Calculated properties

Task: estimate the r2SCAN meta-GGA result for PdPS (P213).
Answer: magnetic moment 0.00 μB/atom

Q: What does anisotropic Eliashberg theory in PBEsol give for HfGe2 (Cmcm)?
A: The superconducting temperature by anisotropic Eliashberg theory is 0.0 K.
In experiments on it, the superconducting temperature is 2.2 K.

Q: What does HSE06 hybrid DFT give for orthorhombic Ca1 Nb2 O4 (Pbcm)?
A: The calculated band gap is 2.09 eV.

Task: estimate the r²SCAN+rVV10 result for tetragonal Au1 Br4 K1 (I4/mcm).
Answer: volume 32.5 Å³/atom
Measurements on Au1 Br4 K1 (P21/c) find a volume of 31.79 Å³/atom (293 K, diffraction).

Q: What does r2SCAN meta-GGA give for cubic Al3 Li4 Sc1 (Im-3m)?
A: The formation energy is -0.05 eV/atom.

Task: estimate the r2SCAN meta-GGA result for orthorhombic Ga1 P1 Ru7 Si5 (P212121).
Answer: formation energy -0.60 eV/atom

Task: estimate the r²SCAN+rVV10 result for cubic Cl6 Cs2 Li1 Sc1 (Fm-3m).
Answer: magnetic moment 0.00 μB/atom

Q: What does r2SCAN meta-GGA give for trigonal Ba1 I6 Sn2 (P-31m)?
A: The electronic permittivity by r2SCAN is 5.01.

Task: estimate the r2SCAN meta-GGA result for orthorhombic Mg1 Tl3 (Imm2).
Answer: volume 27.4 Å³/atom

Task: estimate the r2SCAN meta-GGA result for cubic antiperovskite Ca3GeO.
Answer: density 3.33 g/cm³, energy above competing phases -20 meV/atom and cohesive energy 4.34 eV/atom

Task: estimate the r²SCAN+rVV10 result for TlOCl (Pmmn).
Answer: hole mass in the heaviest direction 20.47 mₑ, holes' distance to the next band at their edge 0.00 eV, electrons' least distance to the next band, among the states near their edge 2.37 eV, holes' least distance to the next band, among the states near their edge 0.00 eV and mean electron mass within the layers 0.26 mₑ

Q: What does r2SCAN meta-GGA give for orthorhombic sodium vanadium trioxide (Ama2)?
A: The bulk modulus is 23 GPa.